## V5Si3 [P63/mcm]
DFT (PBE) results
formation enthalpy: -0.54 eV per atom
observed: V5Si3 (I4/mcm): formation enthalpy -472 kJ/mol (powder, calorimetry)

## BaPbZr2O6 [Pmm2]
MS2 results
remark: doubtful
conduction-band effective mass: 0.83 mₑ

## SnPtS4 [P3m1]
PBE+D3(BJ) results
formation enthalpy: -0.48 eV per atom

## 15R-ZnS [R3m], at 6 GPa
DFT (PBEsol) results
static dielectric constant ε_0: 8.3
observed: ZnS (F-43m) at ambient pressure: static permittivity 8.9 (300 K, oscillator fit to infrared reflectivity)

## ordered W0.5Mo0.5O3 [P21], -1% equibiaxial strain in (001)
DFT (PBE) results
remark: doubtful
hole effective mass (harmonic mean over directions): 1.793 mₑ

## PdIn3 [Immm]
r2SCAN+rVV10 results
calculated electronic band gap: 0.00 eV

## ordered GaSb0.25As0.75 [P-43m]
GFN1-xTB (tight binding) results
Voigt–Reuss–Hill shear modulus: 25.20 GPa
isotropic Young's modulus in the Voigt–Reuss–Hill (VRH) scheme: 65.89 GPa
elastic stiffness constant C11: 81.34 GPa
elastic stiffness constant C12: 44.73 GPa
elastic stiffness constant C44: 31.22 GPa
Poisson's ratio (Voigt–Reuss–Hill average): 0.307

## HfSnGeSiO8 [Pmmm]
HSE06 hybrid DFT results
calculated electronic band gap: 3.18 eV